Computed values

ScRhIr2 (P4/mmm) was studied in HSE06, where its cell volume per atom equals 14.8 Å^3/atom.

δ′-NbN (P63/mmc) (+0.8% uniaxial strain along [0001]) was studied in LDA (VWN), where its calculated bandgap energy equals 0.00 eV. Measurements on unstrained NbN (δ, cubic, Fm-3m) find a band gap of 0 eV (a metal, no gap).

Within HSE06+D3(BJ), Sn2S3Se (P-1) (under biaxial strain of -0.8% in the (100) plane) is found to have a cell volume per atom of 22.6 Å^3/atom.

GeSi5 (I-4m2) (under 1 GPa) was studied in HSE06, where its calculated direct gap E_g,dir equals 1.179 eV.

TaTi5C4Si2 (P3m1) was studied in GAM (remark: doubtful: it includes the strain energy of another functional's geometry), where its formation energy per atom equals -0.44 eV per atom.

Within HSE06, InGaZnO4 (R3m) ((0001)-plane biaxial strain: -3%, cell clamped out of plane) is found to have a calculated bandgap energy of 3.19 eV. Measurements on unstrained InGaZnO4 (R-3m) find a band gap of 3.27 eV (powder, optical gap).

ScHfRhZn (P4mm) was studied in PET-OMAD-S (machine-learned potential), where its bulk modulus equals 110 GPa.

Within OFR2, ZrFe5 (F-43m) (under 5 GPa) is found to have a net spin moment of 1.77 μ_B/atom.

Hf2V3Pt (R-3m) was studied in PET-OMat-S (machine-learned potential), where its cell volume per atom equals 16.5 Å^3/atom.

Within HSE06, α-Cs3Sb2Cl9 (P-3m1) is found to have a calculated direct gap E_g,dir of 3.197 eV. In experiments on Cs3Sb2Cl9 (orthorhombic beta phase, Pnma), the optical gap is 2.86 eV (UV-vis absorption).

Within PBEsol, Li2Na2ZrS3Se (P1) (remark: doubtful: it relaxed to a cell whose proportions differ from the given one's by over 8%) is found to have a directional harmonic mean hole mass ⟨1/m_h*⟩⁻¹ of 2.003 m0, a modulus of rigidity (Hill average) of 7.01 GPa, an E_VRH of 17.35 GPa, a polycrystalline Poisson's ratio ν (Hill average) of 0.238 and a longitudinal sound speed in the polycrystalline material of 2.932 km s⁻¹.

Within LDA, Na2Mg2Si2O7 (P-31m) is found to have a calculated direct gap E_g,dir of 3.999 eV.